DFT results

[PBE0] Cs6Cl5Br (Cmmm): calculated largest Eg near the Fermi energy = 6.907 eV, calculated HOMO-LUMO gap = 6.907 eV
[PBE0@PBE] gray Se, neutral single vacancy (VSe), biaxial ε∥ = +3% on (0001), 27 atoms/cell (remark: doubtful): calculated largest Eg near the Fermi energy = 1.143 eV, calculated HOMO-LUMO gap = 1.143 eV; vs measured: undoped Se (P3121): band gap = 1.8 eV (0 K)
[HSE06 hybrid DFT] Cd4MnTe5 (I-4), neutral Te vacancy (VTe) (next to 4 Cd), supercell of 30 atoms: calculated largest Eg near the Fermi energy = 2.031 eV, calculated HOMO-LUMO gap = 2.031 eV, net magnetic moment of the simulation cell (spin only) = 15 Bohr magnetons, max. atomic spin moment ms = 4.474 Bohr magnetons; vs measured: undoped Cd0.8Mn0.2Te (alloy, F-43m): band gap = 1.9 eV (0 K, band-edge photoluminescence)
[DFT (PBE)] ordered Ge0.625Si0.375 (P1): calculated largest Eg near the Fermi energy = 0.535 eV, calculated HOMO-LUMO gap = 0.535 eV
[DFT (PBEsol)] RbLiO (P6_3/mmc), substitutional Hg impurity at the Li site (HgLi), 1/8 substitution: calculated largest Eg near the Fermi energy = 1.257 eV, calculated HOMO-LUMO gap = 0.000 eV
[DFT (PBE)] CdHgZn2S4 (P3m1), neutral antisite Cd on the Hg sublattice (CdHg), supercell of 32 atoms: calculated largest Eg near the Fermi energy = 0.965 eV, calculated HOMO-LUMO gap = 0.965 eV
[HSEsol] NaCu7O4 (C2/m), Cl substituting for O (4-fold site), 1 in 8: calculated largest Eg near the Fermi energy = 0.769 eV, calculated HOMO-LUMO gap = 0.000 eV
[HSE06 hybrid DFT] MnSb2F12, substitutional Sn impurity at the Sb site (SnSb) in a sheet, 25% Sn doping: calculated largest Eg near the Fermi energy = 1.827 eV, calculated HOMO-LUMO gap = 1.351 eV, net magnetic moment of the simulation cell (spin only) = 9 Bohr magnetons, max. atomic spin moment ms = 4.633 Bohr magnetons
[DFT (PBE)] GaAl3P2Sb2 (P-4m2): calculated largest Eg near the Fermi energy = 0.786 eV, calculated HOMO-LUMO gap = 0.786 eV
[r2SCAN meta-GGA] sulvanite Cu3NbS4 (P-43m), substitutional Pb impurity at the Cu site (PbCu), 1/12 substitution: calculated largest Eg near the Fermi energy = 0.820 eV, calculated HOMO-LUMO gap = 0.462 eV
[DFT-LDA] tetragonal ZrO2, substitutional F impurity at the O site (FO), 1/16 substitution: calculated largest Eg near the Fermi energy = 3.849 eV, calculated HOMO-LUMO gap = 0.000 eV; vs measured: undoped ZrO2 (tetragonal, P42/nmc): band gap = 5.8 eV
[HSE06 hybrid DFT] InGaAl2N4 (P-42m), neutral In vacancy (VIn), supercell of 64 atoms (remark: doubtful): calculated largest Eg near the Fermi energy = 1.116 eV